Calculations on H substituting for O (3-fold site) in BaMnS2O8 in R-3 (1 in 32) with DFT (r2SCAN) yield a theoretical max. energy gap near E_F of 2.317 eV and a theoretical ε(lowest unoccupied) − ε(highest occupied) of 2.317 eV.
With SOGGA11-X, we obtain for a sulfur-on-tellurium substitution (S_{Te}) (site 1 of 3) in Cd3HgSeTe3 in P1 (on 1 of 12 sublattice sites) a theoretical max. energy gap near E_F of 2.588 eV and a theoretical ε(lowest unoccupied) − ε(highest occupied) of 2.588 eV.
With TPSSh, we obtain for Ba3In2O5Se in P4/mmm a theoretical max. energy gap near E_F of 1.299 eV and a theoretical ε(lowest unoccupied) − ε(highest occupied) of 1.299 eV.
Calculations on rhombohedral BaTiO3 in R3m with hybrid DFT (HSE06) yield a theoretical max. energy gap near E_F of 3.961 eV and a theoretical ε(lowest unoccupied) − ε(highest occupied) of 3.961 eV. In the lab, BaTiO3 (phase not stated) shows a band gap of 3.41 eV (polycrystal, thermal gap extrapolated to 0 K from high-temperature redox enthalpies, high-temperature equilibrium conductivity).
Calculations on a bismuth-on-lithium substitution (Bi_{Li}) in ferroelectric LiTaO3 (12.5% Bi doping) with DD-RSH-CAM (remark: doubtful: the moment doesn't fit the electron count, so bands are partly filled on this k-mesh) yield a theoretical max. energy gap near E_F of 4.335 eV, a theoretical ε(lowest unoccupied) − ε(highest occupied) of 0.000 eV, a M_tot per cell of 0.750 μ_B and a highest spin moment of any atom of 0.153 μ_B. Experimentally, undoped LiTaO3 (R3c) has a band gap of 4.7 eV.
With hybrid DFT (HSE06), we obtain for a magnesium-on-vanadium substitution (Mg_{V}) in calcium vanadium oxide Ca3V2O8 in C2/m (on 1 of 8 sublattice sites) a theoretical max. energy gap near E_F of 2.224 eV, a theoretical ε(lowest unoccupied) − ε(highest occupied) of 2.224 eV, a M_tot per cell of 3 μ_B and a highest spin moment of any atom of 0.804 μ_B. When undoped Ca3V2O8 (R3c) is measured, the optical gap is 3.5 eV (fundamental absorption boundary, optical absorption).
Calculations on a boron-on-silicon substitution (B_{Si}) in Zn2GeSiP4 in I-4 (on 1 of 4 sublattice sites) with hybrid DFT (HSE06) yield a theoretical max. energy gap near E_F of 1.785 eV and a theoretical ε(lowest unoccupied) − ε(highest occupied) of 0.000 eV.
Calculations on a neutral mercury vacancy defect (v_{Hg}) (site 3 of 3) in Hg3Zn2SeTe4 in Imm2 (calculated in a cell of 30 atoms) with hybrid DFT (HSE06) yield a theoretical max. energy gap near E_F of 0.736 eV and a theoretical ε(lowest unoccupied) − ε(highest occupied) of 0.000 eV.
With DFT-PBEsol, we obtain for a neutral mercury-on-zinc antisite defect (Hg_{Zn}) in cadmium mercury zinc sulfide CdHgZn2S4 in P-42m (calculated in a cell of 32 atoms) a theoretical max. energy gap near E_F of 0.773 eV and a theoretical ε(lowest unoccupied) − ε(highest occupied) of 0.773 eV.
Calculations on a silicon-on-nitrogen substitution (Si_{N}) (next to 3 In and 3 Sc) in scandium indium nitride ScInN2 in C2/c (on 1 of 16 sublattice sites) with hybrid DFT (HSE06) yield a theoretical max. energy gap near E_F of 0.450 eV and a theoretical ε(lowest unoccupied) − ε(highest occupied) of 0.000 eV.
With HISS+SOC, we obtain for a niobium-on-vanadium substitution (Nb_{V}) in scandium vanadium oxide ScVO4 in Cmcm (on 1 of 6 sublattice sites) a theoretical max. energy gap near E_F of 5.656 eV and a theoretical ε(lowest unoccupied) − ε(highest occupied) of 5.656 eV. Experimentally, undoped ScVO4 (I41/amd) has an optical gap of 3.49 eV (77 K, lowest band of the luminescence excitation spectrum).
With hybrid DFT (HSE06), we obtain for a neutral zinc vacancy defect (v_{Zn}) in Cd2ZnS2Te in Cm (calculated in a cell of 36 atoms) (remark: doubtful: the k-mesh, or the interpolation on it, may be too coarse) a theoretical max. energy gap near E_F of 1.087 eV, a M_tot per cell of 0.000 μ_B and a highest spin moment of any atom of 0.261 μ_B.
Calculations on a bismuth-on-tin substitution (Bi_{Sn}) in suredaite (PbSnS3) (on 1 of 8 sublattice sites) with hybrid DFT (HSE06) (remark: doubtful: a hybrid seldom loses a moment, so this one has probably kept a false state from its start) yield a theoretical max. energy gap near E_F of 1.279 eV, a theoretical ε(lowest unoccupied) − ε(highest occupied) of 0.000 eV, a M_tot per cell of 0.000 μ_B and a highest spin moment of any atom of 0.000 μ_B. Experimentally, undoped PbSnS3 (orthorhombic, Pnma) has a band gap of 1.05 eV.
With hybrid DFT (HSE06), we obtain for In4P2AsSb in Amm2 a theoretical max. energy gap near E_F of 0.424 eV and a theoretical ε(lowest unoccupied) − ε(highest occupied) of 0.424 eV.
With HSE12s, we obtain for a neutral manganese vacancy defect (v_{Mn}) (site 1 of 2) in rubidium manganese selenide Rb2Mn3Se4 in Ibam (calculated in a cell of 36 atoms) (remark: not the ground state) a theoretical max. energy gap near E_F of 2.393 eV, a theoretical ε(lowest unoccupied) − ε(highest occupied) of 0.063 eV, a M_tot per cell of 53 μ_B and a highest spin moment of any atom of 4.619 μ_B.
With hybrid DFT (HSE06), we obtain for a neutral selenium vacancy defect (v_{Se}) (site 4 of 5) in beryllium zinc selenide Be2Zn3Se5 in R3m (calculated in a cell of 40 atoms) a theoretical max. energy gap near E_F of 1.798 eV and a theoretical ε(lowest unoccupied) − ε(highest occupied) of 1.798 eV.
With HSE06+D3(BJ), we obtain for a neutral S vacancy (site 1 of 7) in Hf3ZrS7Se in Pm (24-atom cell) (remark: doubtful) a theoretical max. energy gap near E_F of 1.136 eV and a M_tot per cell of 0.000 μ_B.
Calculations on a neutral lead vacancy defect (v_{Pb}) (next to 2 S, 1 Se and 3 Te) in Pb4SSeTe2 in P2/m (calculated in a cell of 32 atoms) with hybrid DFT (HSE06) yield a theoretical max. energy gap near E_F of 1.047 eV and a theoretical ε(lowest unoccupied) − ε(highest occupied) of 0.000 eV.
With hybrid DFT (HSE06), we obtain for Bi substituting for Pb in Sr2CaPbSe4 in P2/m (1 in 4) a theoretical max. energy gap near E_F of 2.383 eV and a theoretical ε(lowest unoccupied) − ε(highest occupied) of 0.000 eV.
With r2SCAN+D3(BJ), we obtain for a neutral F vacancy (site 1 of 3) in CsY2F7 in Cmmm (40-atom cell) a theoretical max. energy gap near E_F of 5.551 eV and a theoretical ε(lowest unoccupied) − ε(highest occupied) of 1.160 eV.
Calculations on the cobalt aluminum sulfide CoAl2S4 in I4_1/amd with r2SCAN+rVV10 (remark: not the ground state) yield a theoretical max. energy gap near E_F of 1.059 eV and a theoretical ε(lowest unoccupied) − ε(highest occupied) of 1.059 eV.
With MS1, we obtain for a lead-on-indium substitution (Pb_{In}) (next to 2 P and 2 Sb) in In4P3Sb in Pmm2 (on 1 of 16 sublattice sites) a theoretical max. energy gap near E_F of 0.227 eV and a theoretical ε(lowest unoccupied) − ε(highest occupied) of 0.000 eV.
With hybrid DFT (HSE06), we obtain for a selenium-on-sulfur substitution (Se_{S}) in Cd3O2S in Cc (on 1 of 6 sublattice sites) a theoretical max. energy gap near E_F of 1.068 eV and a theoretical ε(lowest unoccupied) − ε(highest occupied) of 1.068 eV.
With hybrid DFT (HSE06), we obtain for a neutral oxygen vacancy defect (v_{O}) (site 1 of 2) in strontium molybdenum oxide Sr3MoO6 in R-3 (calculated in a cell of 40 atoms) a theoretical max. energy gap near E_F of 2.348 eV, a theoretical ε(lowest unoccupied) − ε(highest occupied) of 1.488 eV and a M_tot per cell of 2 μ_B.